DFT results

SrFI (P4/nmm), on the lattice of BaFI | r2SCAN0 | calculated band gap: 6.15 eV
M'-yttrium tantalate, -1.5% biaxial strain in the (010) plane | DD-PBE0 | calculated band gap: 6.26 eV [observed: YTaO4 (P2/c): optical gap 5.1 eV (at an unstated temperature, from absorption and luminescence, on a powder)]
HfMoN2 (P312, #149) | DFT-LDA | calculated band gap: 0.00 eV
ordered In0.8Al0.2N (R3m, #160) | hybrid DFT (HSE06) | calculated band gap: 0.97 eV